First-principles data

When a (001)-oriented orthorhombic BaBe2O3 surface in #70 is calculated with r2SCAN+rVV10, the valence band maximum below the vacuum level is 5.04 eV.

When the (101) surface plane of low cristobalite (silica) is calculated with r2SCAN+rVV10, the valence band maximum below the vacuum level is 8.02 eV. Measurements on SiO2 (amorphous) find an ionisation energy of 9.4 eV.

We ran r2SCAN+rVV10 on the (110) surface plane of sphalerite (zinc sulfide) and found that its valence band maximum below the vacuum level is 6.32 eV. In experiments on it, the ionisation energy is 7.5 eV ((110) face, photoemission).

We ran r2SCAN+rVV10 on a (001)-oriented monoclinic In3SnBr5 surface in #11 and found that its valence band maximum below the vacuum level is 5.78 eV.

When the (100) surface of Rh2S3 in Pbcn is calculated with r²SCAN, the valence band maximum below the vacuum level is 5.25 eV.

When a (12-32)-oriented rhombohedral Ra3LaCoO6 surface in #167 (nonmagnetic calculation) is calculated with r²SCAN, the valence band maximum below the vacuum level is 2.22 eV.

We ran r2SCAN+rVV10 on a (001)-oriented monoclinic Ba2CuO2I surface in #12 and found that its valence band maximum below the vacuum level is 4.66 eV.

We ran r2SCAN+rVV10 on a (100)-oriented orthorhombic BaAuP surface in #63 and found that its valence band maximum below the vacuum level is 3.71 eV.